Simulation summary

| crystal | symmetry | case | method | remark | formation energy [eV per atom] | experiment |
|---|---|---|---|---|---|---|
| ScHfN₂ | #123 | - | RPA@r2SCAN | - | -1.99 | - |
| NbIr₃ | #194 | - | DFT (LDA) | doubtful: it includes the strain energy of another functional's geometry | -0.61 | - |
| AgCuAuI₂Br₂ | #81 | (2+2) SL | MACE-MPA-0 (machine-learned potential) | doubtful: it relaxed to a cell whose proportions differ from the given one's by over 8% | -0.32 | - |
| TiPtNiCd | #119 | - | DFT (LDA) | doubtful: it includes the strain energy of another functional's geometry | -0.45 | - |
| GaPO4 | I-4 | - | DFT-PBEsol | - | -2.21 | GaPO4 (trigonal, P3121): formation enthalpy = -1413 kJ/mol |
| epsilon-Ag₃Sn | - | - | BEEF-vdW | doubtful: it includes the strain energy of another functional's geometry | 0.01 | formation enthalpy = -18.8 kJ/mol (extrapolated from measurements at 327 to 427 K, at 298 K, by electromotive force measurements) |
| Mn₂CoNi | #65 | - | DFT-r2SCAN | doubtful: it includes the strain energy of another functional's geometry | 0.24 | - |
| LaYIr₂As₂ | #44 | (1+1) SL | vdW-DF-cx | doubtful: it includes the strain energy of another functional's geometry | -0.92 | - |
| Ca2Cu3Ga | R-3m | - | PET-OMat-S (machine-learned potential) | - | -0.23 | - |
| BaSrFe2Co2P4 | C222 | 1 + 1 superlattice | DFT (LDA) | doubtful: it includes the strain energy of another functional's geometry | -1.00 | - |
| Lu₆Al₂CO | #123 | (1+1) SL | MS2 | doubtful: it includes the strain energy of another functional's geometry | -0.94 | - |
| Y₃PAs₂ | #139 | - | DFT-PBEsol | - | -1.62 | - |
| BaBiN₃ | #221 | - | DFT-PBEsol | - | 0.78 | - |
| Fe₃AlSiGe | #123 | (1+1) SL | DFT-HSE06 | doubtful: it includes the strain energy of another functional's geometry | 0.23 | - |
| TaNbCo | #125 | (2+2) SL | PET-OMat-S (machine-learned potential) | - | -0.20 | - |
| lanthanum lutetium oxide | #13 | (2+2) SL | DFT-HSE06 | - | -3.54 | - |